Calculated properties

PET-OMat-S+D3(BJ) (machine-learned potential) gives Al₄As₆BGa in Cm an energy of formation of -0.23 eV/atom.

PET-OMat-S (machine-learned potential) gives Au₂CuMg₃ in Cmmm a volume of 17.3 Å³/atom.

vdW-DF3-opt2 predicts that B₂Cr₃V in Fmm2 (+0.8% uniaxial strain along [001]) has a volume of 9.6 Å³/atom.

WC predicts that NiTaTi in Fmmm has a density of states within about 0.2 eV of the Fermi level of 1.063 states/eV per atom.

HSE12s predicts that AlAs₄BGaIn in Pm has a volume of 21.6 Å³/atom.

r²SCAN+D3(BJ)-ATM gives K₂Li₂Se₄Ti in C222 (+2.25% shear strain between [100] and [001]) an energy relative to the unstrained cell of 0.547 meV/atom and a shear stress of 0.296 GPa.

MACE-MPA-0 (machine-learned potential) gives CGe₃PbSi₃ in Pmm2 (remark: without LO-TO splitting) a top optical phonon of 613 cm-1.

r²SCAN+SOC gives BaCuZn3 in I4mm a density of states within about 0.2 eV of the Fermi level of 0.565 states/eV per atom.

HSE gives ordered Mg₀.₂₅Zn₀.₇₅Se₀.₇₅Te₀.₂₅ in Pmm2 a density of 4.783 g/cm³, a mean distance to the nearest neighbour of 2.521 Å, a lattice constant a of 4.159 Å, a lattice constant b of 4.160 Å, a lattice constant c of 11.74 Å and a mean distance from the Mg site to its 4 nearest neighbours of 2.570 Å.

GGA-PBEsol gives CuSn in R3̄m a density of states within about 0.2 eV of the Fermi level of 0.354 states/eV per atom and an energy relative to the P63/mmc structure of 177.2 meV/atom.

GGA-PBEsol predicts that AlGa₂O₆Sc in R3̄ has a static permittivity of 16.5.

AM05 gives AlHNaP in P6₃mc (at 10 GPa) a calculated band gap of 1.79 eV.

GGA-PBEsol gives AgGaGeSe4 in I-4 (+2.4% uniaxial strain along [100], other dimensions held) a lowest optical phonon at the zone centre (negative if imaginary) of 49.37 cm⁻¹.

r²SCAN+rVV10 gives ordered Zr₀.₅Hf₀.₅S₁.₅Te₀.₅ in P3m1 (-1% biaxial strain in the (0001) plane) a lattice constant a of 3.687 Å, a lattice constant c of 12.52 Å, a density of 5.557 g/cm³, a mean distance to the nearest neighbour of 2.603 Å, a shortest distance from Zr to its first shell of neighbours of 2.527 Å and a longest distance from Zr to its first shell of neighbours of 2.527 Å.

MS-B86bl predicts that Ti4P5 in I4/m (remark: doubtful: it includes the strain energy of another functional's geometry) has an energy of formation of -0.90 eV/atom.

WC gives Al₃As₅In₃P in P3m1 a calculated smallest direct gap of 0.696 eV.

MACE-MPA-0+D3(BJ) (machine-learned potential) gives yellow mercuric iodide in Cmc2₁ (at 1 GPa) a volume of 34.8 Å³/atom. In experiments on HgI2 (Cmc21) at ambient pressure, the volume is 40.75 Å³/atom (diffraction).

HSE gives MgTe in Fm-3m (remark: doubtful: it includes the strain energy of another functional's geometry) an energy of formation of -0.96 eV/atom. In the lab, MgTe (P63mc) shows a formation enthalpy of -208 kJ/mol, or -1.08 eV/atom (powder, tabulated experimental enthalpy).

r²SCAN predicts that In2AsAlSb4 in Pm has a lowest optical phonon at the zone centre (negative if imaginary) of 31.77 cm⁻¹.

mTASK gives ordered Na₀.₅K₀.₅CdAs in P4mm a mean electron mass of 0.25 m_e.

r²SCAN+rVV10 predicts that zinc-blende beryllium selenide in F4̄3m (-0.5% biaxial strain in the (001) plane) has a volume of 17.0 Å³/atom.

vdW-DF3-opt1 gives SrSiF₆ (strontium hexafluorosilicate) in R3̄ a volume of 13.3 Å³/atom.

r²SCAN+rVV10 predicts that CHf₃N₂Zr in I4mm has a volume of 13.6 Å³/atom.

GGA-PBEsol gives Au₂Sb₂Sn in R3̄m an elastic constant C33 of 97.00 GPa, an elastic constant C44 of 44.63 GPa, a Poisson's ratio (Hill average) of 0.392, a longitudinal speed of sound in a polycrystal of 3.240 km/s, a transverse speed of sound in a polycrystal of 1.365 km/s and an elastic Debye temperature of 160.4 K.

HSE gives Na₂S₄SiZn in I4̄ a calculated smallest direct gap of 4.445 eV.

GGA-PBEsol gives MnW₃ in Cmmm a bulk modulus of 294 GPa.

PET-OMat-S (machine-learned potential) predicts that BaIn5 in P6/mmm has an energy of formation of -0.27 eV/atom.

r²SCAN gives chalcopyrite copper indium diselenide (remark: without LO-TO splitting) a top optical phonon of 211 cm-1. In experiments on it, the highest zone-centre phonon is 212 cm⁻¹ (unpolarised far-infrared reflectivity).

HSE gives Fe₅In in P3̄m1 a density of states within about 0.2 eV of the Fermi level of 0.467 states/eV per atom, a spin polarisation near the Fermi level of -49.22 % and a largest spin moment on one atom of 3.132 μB.

r²SCAN predicts that SnVZr in I4/mmm has a volume of 19.6 Å³/atom.

r²SCAN+D3(BJ) predicts that Hf₃SSe₂Te₃ in P3m1 (-3% biaxial strain in the (0001) plane) has a strain normal to the (0001) plane of 1.502 %.

r²SCAN predicts that Al₃Ca₂Ge₄Sn in Cm (remark: doubtful: the cell and its end members may not have kept one structure) has an energy of mixing from CaAl2Ge2 and CaSn2Ge2 in the P-3m1 structure of 46.29 meV/atom.